Simulation summary

FeO (I-4m2) was studied in HSEsol, where its largest local magnetic moment (spin contribution) equals 3.031 Bohr magnetons. As measured, FeO (Fm-3m) has an ordered moment of 4.03 μB (for Fe, for the composition Fe₀.₉₉O, at 8 K, by neutron diffraction, on a powder). CoCs3Br5 (I4/mcm) (AFM stacking of FM (101) layers) was studied in PBEsol+U, where its largest local magnetic moment (spin contribution) equals 2.582 Bohr magnetons. Within DFT-HSE06, Cu2SrB2O6 (I4/mcm) (+3% (100) biaxial strain) (remark: not the ground state; doubtful) is found to have a largest local magnetic moment (spin contribution) of 0.702 Bohr magnetons. Within DFT-r2SCAN, Ni3V2P2O14 (P-1) is found to have a largest local magnetic moment (spin contribution) of 1.410 Bohr magnetons. VCrSe4 (Imma) (under an applied pressure of 2 GPa) was studied in DFT-HSE06 (remark: doubtful: the run may have ended in a false, metastable or unconverged electronic or spin state), where its largest local magnetic moment (spin contribution) equals 2.853 Bohr magnetons. VMoS2Se2 (P3m1) was studied in DFT (LDA), where its largest local magnetic moment (spin contribution) equals 0.001 Bohr magnetons. AlRuLa2O6 (P4/mmm) was studied in DFT-PBE (remark: doubtful), where its largest local magnetic moment (spin contribution) equals 0.496 Bohr magnetons. CaMnAsBi (I4/mmm) (+1.5% (001) biaxial strain) was studied in DFT-PBE, where its largest local magnetic moment (spin contribution) equals 3.578 Bohr magnetons, its strain energy per atom equals 3.708 meV atom⁻¹ and its average in-plane stress (tensile positive) equals 1.659 GPa. Within SCAN, Mn2IrBa3O9 (R3m) is found to have a largest local magnetic moment (spin contribution) of 2.611 Bohr magnetons. Co3FeSi2O8 (Imma) was studied in PBE+U, where its largest local magnetic moment (spin contribution) equals 3.740 Bohr magnetons. Within mBJ, Mn3CdTe4 (R3m) (+0.8% (0001) biaxial strain) is found to have a largest local magnetic moment (spin contribution) of 4.455 Bohr magnetons. Within DFT-r2SCAN, FeRbB3O6 (P-1) is found to have a largest local magnetic moment (spin contribution) of 3.630 Bohr magnetons. Within DFT-r2SCAN, La4Mn3O12 (R-3) is found to have a largest local magnetic moment (spin contribution) of 2.840 Bohr magnetons. Within DFT-r2SCAN, V8KO13 (P1) is found to have a largest local magnetic moment (spin contribution) of 1.810 Bohr magnetons. NaFeGe3O8 (P-1) was studied in PBE+U, where its largest local magnetic moment (spin contribution) equals 4.260 Bohr magnetons. Within PBE+U, orthorhombic perovskite MnLaO3 is found to have a largest local magnetic moment (spin contribution) of 3.890 Bohr magnetons. Measurements on MnLaO3 (Pnma) find an ordered moment of 3.7 μB (for Mn). V2Mn4O13 (Fmmm) was studied in DFT-r2SCAN, where its largest local magnetic moment (spin contribution) equals 2.870 Bohr magnetons. Within DFT-r2SCAN, FeF2 (P42/mnm) is found to have a largest local magnetic moment (spin contribution) of 3.585 Bohr magnetons. Measurements on it find an ordered moment of 4 μB (for Fe, 23 K). FeCoBi2O6 (R3) was studied in RPBE, where its largest local magnetic moment (spin contribution) equals 3.521 Bohr magnetons. Al3Ag9V2 (P-3m1) was studied in DFT-PBE, where its largest local magnetic moment (spin contribution) equals 2.420 Bohr magnetons. Bi2CoO6 (P1) was studied in DFT-r2SCAN, where its largest local magnetic moment (spin contribution) equals 2.810 Bohr magnetons. TiHfMn2O6 (R3) was studied in PBE+U, where its largest local magnetic moment (spin contribution) equals 4.620 Bohr magnetons. Within PBE0@PBE, cubic ReK2Cl6 (remark: not the ground state) is found to have a largest local magnetic moment (spin contribution) of 2.202 Bohr magnetons. Measurements on ReK2Cl6 (Fm-3m) find an ordered moment of 2.6 μB (for Re, neutron diffraction). Within DFT-r2SCAN, Fe2Cs3O4 (Cmcm) is found to have a largest local magnetic moment (spin contribution) of 3.610 Bohr magnetons.